DFT results

W$_2$Mo$_2$SSe$_7$ (P3m1), under biaxial strain of -0.8% in the (0001) plane; PBE0@PBE; calculated energy band gap: 1.70 eV
HgSiSb$_2$ (R3m), at 1.5 GPa; PBE; volume strain ε$_V$: -3.289 %
NbMoSe2Te2 (P3m1); optB88-vdW; DOS within ~0.2 eV of E$_F$: 0.557 states/eV per atom
TiTaCo$_2$Al$_8$ (Imm2), under biaxial strain of +1% in the (001) plane; PET-OMat-S (machine-learned potential); ΔE vs. the undeformed cell: 2.193 meV atom⁻¹; mean in-plane stress σ$_∥$ (positive = tensile): 2.302 GPa
A-lanthanum oxide, under biaxial strain of -1% in the (0001) plane; PBEsol; calculated energy band gap: 3.81 eV; vs experiment: unstrained La2O3 (P-3m1): band gap 6.0 eV
alpha-PbO2-type germanium dioxide; r2SCAN (remark: doubtful: it includes the strain energy of another functional's geometry); relative energy vs. the P3221 polymorph: -55.50 meV atom⁻¹
zirconium nitride (P6$_3$/mmc), under biaxial strain of -1% in the (0001) plane; PBE (remark: doubtful); ⟨v$_F$⟩: 4.651 10⁵ m/s
K$_2$CoTiO$_4$ (Pmm2), at 8 GPa; PET-OMat-S (machine-learned potential); V/N: 12.1 A^3/atom
NbW$_6$ (C2/m), under biaxial strain of +2% in the (001) plane; PBE; V/N: 16.8 A^3/atom
ordered AlSe$_{0.75}$S$_{0.25}$ (P3m1), constrained to the Ga$_4$Se$_3$S lattice; PBE+D3(BJ) (remark: without LO-TO splitting); highest optical phonon frequency at Γ: 465 cm⁻¹
tin diselenide (Ibam), [100] axis strained uniaxially by +0.5%; r2SCAN+D3(BJ); V/N: 32.9 A^3/atom; vs experiment: unstrained SnSe2 (P-3m1): volume 25.64 Å³/atom (diffraction)
ordered Sn$_{0.2}$Si$_{0.8}$C (P3m1), under biaxial strain of +1.6% in the (0001) plane; PET-OMAD-S (machine-learned potential); ΔE vs. the undeformed cell: 8.282 meV atom⁻¹; mean in-plane stress σ$_∥$ (positive = tensile): 7.165 GPa
Cs$_2$K$_2$NCl (Pm); PBEsol (remark: doubtful: the cells may differ in a second way, such as a distortion that only some of them made, so their differences needn't come from the stated change); ΔE$_f$: -0.33 eV per atom
Cu$_2$InAlO$_4$ (R-3m), [0001] axis strained uniaxially by +2%; PBEsol; a: 3.039 Å; lattice constant c: 35.25 Å; mass density: 5.880 g/cm^3; mean nearest-neighbor separation: 1.912 Å; d$_{min}$(Cu–first shell): 1.859 Å; largest Cu–ligand distance in the first coordination shell: 1.869 Å
PdAgCu$_2$ (P4/mmm); PET-OMAD-S (machine-learned potential); C$_{44}$: 83.16 GPa; ν$_{VRH}$: 0.353; v$_L$ (polycrystal): 4.514 km s⁻¹; transverse wave speed c$_T$ in a polycrystalline solid: 2.150 km s⁻¹; Debye characteristic temperature from elastic data: 302.5 K
TiNb$_2$N$_3$ (I4/mmm); PBE; V/N: 10.4 A^3/atom
Zr$_4$Co$_4$Sb$_3$As (P-43m); RPBE; C$_{44}$: 66.77 GPa; ν$_{VRH}$: 0.261; v$_L$ (polycrystal): 5.556 km s⁻¹; transverse wave speed c$_T$ in a polycrystalline solid: 3.160 km s⁻¹; Debye characteristic temperature from elastic data: 393.1 K
zirconia (P4$_2$/nmc), under biaxial strain of +1.5% in the (001) plane; PBE; V/N: 11.8 A^3/atom; vs experiment: unstrained ZrO2 (P42/nmc): volume 11.16 Å³/atom (diffraction)
Lu$_2$CuGa$_8$ (P4/mmm); r2SCAN; frequency of the lowest Γ-point optical mode (negative values denote imaginary frequencies): 61.53 cm⁻¹
Zr$_4$WSi$_5$ (R-3m), at 4 GPa; PBEsol (remark: doubtful); DOS within ~0.2 eV of E$_F$: 0.390 states/eV per atom
BaIn$_4$Si$_3$ (P4/mmm), [100] axis strained uniaxially by +1.6%; PBE; V/N: 26.4 A^3/atom
cubic perovskite PbSnO3 (Pm-3m); PBE; bulk modulus: 133 GPa
Ba$_3$Ti$_2$SnO$_9$ (Cmmm), [100] axis strained uniaxially by -1.2%; r2SCAN; ΔE vs. the undeformed cell: 1.713 meV atom⁻¹; applied uniaxial stress (σ > 0 for tension): -3.489 GPa
Pb$_2$MnNiO$_5$ (Ima2); r2SCAN; maximum atom-resolved spin moment: 3.550 μ_B